Computed values

| Crystal | Space group | System | Functional | Remark | Cell volume per atom [Å^3/atom] | lab value |
|---|---|---|---|---|---|---|
| wurtzite CdS | P63mc | - | LDA | - | 24.4 | volume 25.12 Å³/atom (diffraction) |
| 4H hexagonal Ag | - | -1.5% isotropic strain within the (0001) plane | EAM (force field) | - | 16.9 | unstrained Ag (P63/mmc): volume 18.04 Å³/atom (diffraction) |
| Li2AgIn | F-43m | - | revTPSS | - | 16.9 | volume 17.74 Å³/atom (diffraction) |
| InAl2PAs2 | I-4m2 | - | PET-OMat-S (machine-learned potential) | - | 24.4 | - |
| ScInN2 | R-3m | - | GGA-PBE | - | 12.2 | - |
| ScCuS2 | P3m1 | - | LAK | - | 18.9 | volume 18.40 Å³/atom (diffraction) |
| β-cristobalite SiO2 | I-42d | - | r²SCAN | - | 15.0 | SiO2 (P3221): volume 12.56 Å³/atom (diffraction) |
| BN | Fmm2 | -3% isotropic strain within the (010) plane | LDA | - | 8.2 | unstrained BN (F-43m): volume 5.91 Å³/atom (diffraction) |
| CsCl-type CdCa | - | - | SCAN | - | 27.2 | - |
| ordered Mg0.5Zn0.5O | R-3m | +3% isotropic strain within the (0001) plane | LDA | - | 9.6 | - |
| Sc2LuMg3 | P-3m1 | - | PET-OMAD-S (machine-learned potential) | - | 23.4 | - |
| Mg2BaAs2 | C2/m | - | LDA | - | 25.7 | - |
| fluorite-type HgF2 | - | pressure: 3 GPa | r²SCAN | - | 14.0 | HgF2 (Fm-3m) at ambient pressure: volume 14.17 Å³/atom (diffraction) |
| Mo | Im-3m | pressure: 10 GPa | MEAM (force field) | - | 15.0 | Mo (Im-3m) at ambient pressure: volume 15.58 Å³/atom (diffraction) |
| B2AlP2As | P3m1 | - | MACE-MPA-0 (machine-learned potential) | doubtful: it relaxed to a cell whose proportions differ from the given one's by over 8% | 14.6 | - |
| rock-salt NbC | - | pressure: 6 GPa | LDA | - | 10.6 | NbC (Fm-3m) at ambient pressure: volume 11.16 Å³/atom (diffraction) |
| wurtzite ZnO | - | pressure: 8 GPa | GGA-PBEsol | - | 11.2 | ZnO (P63mc) at ambient pressure: volume 11.90 Å³/atom (298 K, diffraction) |
| magnesite (MgCO3) | R-3c | +1% biaxial strain in the (0001) plane | PET-MAD-S 1.6+D3(BJ) (machine-learned potential) | - | 9.3 | unstrained MgCO3 (R-3c): volume 9.31 Å³/atom (diffraction) |
| GaIn2P2As | I-4m2 | - | PBE+D3(BJ) | - | 24.8 | - |
| WC-type MoC | - | - | GGA-PBEsol | - | 10.2 | - |
| body-centered cubic Na | - | -0.5% isotropic strain within the (110) plane | PET-MAD-S 1.6 (machine-learned potential) | - | 37.4 | unstrained Na (Im-3m): volume 39.49 Å³/atom (293 K, diffraction) |
| zinc-blende AlP | - | uniaxial strain ∥ [001]: +2% | GGA-PBE | - | 21.1 | - |
| B2 ScIr | Pm-3m | - | LAK | - | 17.1 | volume 16.48 Å³/atom (diffraction) |
| Li3As | P63/mmc | uniaxial strain ∥ [0001]: +2% | PET-OMat-S (machine-learned potential) | - | 16.4 | unstrained Li3As (P63/mmc): volume 16.27 Å³/atom (diffraction) |